Calculations on BaSr2La3N3O3 (Cm) with r2SCAN yield a cell volume per atom of 18.8 Å³/atom. Calculations on wurtzite BP ([0001] axis strained uniaxially by -1.2%) with r2SCAN (remark: without LO-TO splitting) yield a highest-frequency Γ mode without LO–TO splitting of 825 cm⁻¹. Experimentally, unstrained BP (zinc blende, F-43m) has a highest zone-centre phonon of 794 cm⁻¹ (300 K, Raman scattering). With HSE06, we obtain for trigonal Pb$_3$Sn$_3$S$_4$Se$_2$ (P3m1) ([0001] axis strained uniaxially by +2%) a calculated E$_g$ of 0.56 eV. Calculations on tetragonal Rb$_2$VF$_4$ (I4/mmm) with r2SCAN+D3(BJ) yield a max. atomic spin moment m$_s$ of 2.414 Bohr magnetons. With r2SCAN, we obtain for triclinic Bi$_4$O$_7$ (P$\bar{1}$) ((001) in-plane biaxial strain of +1%) (remark: without LO-TO splitting) a highest-frequency Γ mode without LO–TO splitting of 650 cm⁻¹. Calculations on tetragonal Cd$_2$SeTe (P$\bar{4}$m2) ([001] axis strained uniaxially by -0.75%) with r2SCAN yield an a-axis lattice constant of 4.511 Å, a c-axis length of 6.279 Å, a density ρ of 5.607 g/cm3, a mean NN distance of 2.717 Å, a min. Te–1NN distance of 2.813 Å and a largest Te–ligand distance in the first coordination shell of 2.813 Å. With HSE06, we obtain for orthorhombic BaSi2 (Pnma) (+1.6% biaxial strain in the (010) plane) a calculated E$_g$ of 1.44 eV. As measured, unstrained BaSi2 (Pnma) has a band gap of 1.3 eV. Calculations on orthorhombic CdAlAsO (Pca2$_1$) with HSE06 yield a calculated E$_g$ of 1.10 eV.